Computed values

## rhombohedral IrHgF₆ in R3̄
r2SCAN+rVV10 results
volume: 13.7 Å³/atom

## monoclinic ordered Cs₂Mg₀.₅Cd₀.₅Sn in C2/m
PET-MAD-S 1.6+D3(BJ) (machine-learned potential) results
lowest optical phonon at the zone centre (negative if imaginary): 32.49 cm⁻¹

## tetragonal Ag₄Au₃ in I4/mmm
PET-OMat-S (machine-learned potential) results
formation energy: -0.03 eV/atom

## tetragonal AlGa₂P₂As in I4/mmm
PBEsol results
remark: without LO-TO splitting
highest zone-center phonon frequency: 268 cm-1

## tetragonal CuSrBr₄ in I4/mcm
r²SCAN results
largest spin moment on one atom: 0.481 μB

## hexagonal zirconium disilicide (ZrSi₂) in P6₄22, lattice parameters set to TaSi₂ values
PBEsol results
elastic constant C33: 569.9 GPa
elastic constant C44: 87.22 GPa
Poisson's ratio (Hill average): 0.269
longitudinal speed of sound in a polycrystal: 8.336 km/s
transverse speed of sound in a polycrystal: 4.685 km/s
elastic Debye temperature: 638.4 K
experiment: unstrained ZrSi2 (Cmcm): Poisson's ratio = 0.22, Debye temperature = 678 K

## ZnRhF6 in R-3
PET-OMat-S (machine-learned potential) results
volume: 13.1 Å³/atom

## tetragonal TiWO₄ in I4₁md
r²SCAN results
volume: 10.9 Å³/atom

## monoclinic Sn₅MgTe₆ in C2/m
r²SCAN results
mean electron effective mass: 0.22 m_e

## TaHg5 in P4/mmm
SevenNet-l3i5 (machine-learned potential) results
remark: doubtful: it relaxed to a cell whose proportions differ from the given one's by over 8%
volume: 24.3 Å³/atom

## cubic perovskite caesium magnesium fluoride, relaxed from I4/mcm
r2SCAN+D3(BJ)-ATM results
energy relative to the Pm-3m structure: 0.00 meV/atom

## hexagonal RuMnGe in P6₃/mmc
r²SCAN results
density of states within about 0.2 eV of the Fermi level: 0.435 states/eV per atom
spin polarisation near the Fermi level: 24.18 %
largest spin moment on one atom: 3.775 μB

## trigonal SrTeWO₆ in P3, lattice parameters set to BaTeWO₆ values
mTASK results
remark: doubtful
mean electron effective mass: 2.74 m_e

## rhombohedral Zr₂LaNaO₆ in R3
HSE06 results
volume: 13.5 Å³/atom

## cubic GaNiMo₄S₈ in F4̄3m
vdW-DF results
remark: doubtful: it includes the strain energy of another functional's geometry
formation energy: -0.80 eV/atom

## cubic AlIrZrCa in F4̄3m
WC results
bulk modulus: 127 GPa

## orthorhombic CoCu₂Mo in Cmcm
MACE-MPA-0 (machine-learned potential) results
formation energy: 0.18 eV/atom

## tetragonal Pd₂Fe₅Cr in I4/mmm
PET-OMat-S (machine-learned potential) results
formation energy: 0.06 eV/atom

## trigonal ordered PtReSe₂.₅Te₁.₅ in P3m1
rev-vdW-DF2 results
formation energy: 0.04 eV/atom

## orthorhombic In₂IrBa in Cmcm, under 1 GPa pressure
WC results
density of states within about 0.2 eV of the Fermi level: 0.507 states/eV per atom

## L12 GaFe₃
AM05+SOC results
net magnetic moment: 1.75 μB/atom

## GaAl4N2P3 in I-4m2, +0.5% uniaxial strain along [001]
TM results
energy relative to the unstrained cell: 0.097 meV/atom
uniaxial stress, positive in tension: 0.412 GPa

## orthorhombic Zn₂AuCa₂ in Immm
HSE06 results
calculated band gap: 0.00 eV

## monoclinic Ga₃Al₂N₃As₂ in C2, +1.5% biaxial strain parallel to (001)
HSE06 results
remark: doubtful
hole mass (harmonic mean over directions): 1.708 m_e

## Pt2Ni2CoRu3 in I4mm
r²SCAN results
net magnetic moment: 0.37 μB/atom

## orthorhombic WBa₂O₅ in Pnma, +1.5% (001) biaxial strain, out-of-plane dimension fixed
PBEsol results
calculated smallest direct gap: 2.867 eV
experiment: unstrained WBa2O5 (Pnma): band gap = 3.9 eV (powder, UV-vis diffuse reflectance)

## trigonal WCoS₂Se₂ in P3̄m1
TM results
density of states within about 0.2 eV of the Fermi level: 0.707 states/eV per atom

## monoclinic Cu₃Si₂GeP₆ in C2
TASK results
density of states within about 0.4 eV of the Fermi level: 0.311 states/eV per atom

## cubic MnUBa₂S₆ in Fm3̄m
N12-SX results
calculated band gap: 1.49 eV

## monoclinic Pb₈Te₃SeH₈ in C2/m
HSE06 results
calculated band gap: 0.00 eV

## Ga7P6Sb in R3m
PET-OMat-S (machine-learned potential) results
shear modulus (Hill average): 40.74 GPa
Young's modulus (Hill average): 101.8 GPa
elastic constant C11: 126.9 GPa
elastic constant C12: 38.03 GPa
elastic constant C13: 35.28 GPa
elastic constant C33: 140.1 GPa

## Ba2Mg6Si2Ge in Imm2
LDA results
density of states within about 0.4 eV of the Fermi level: 0.387 states/eV per atom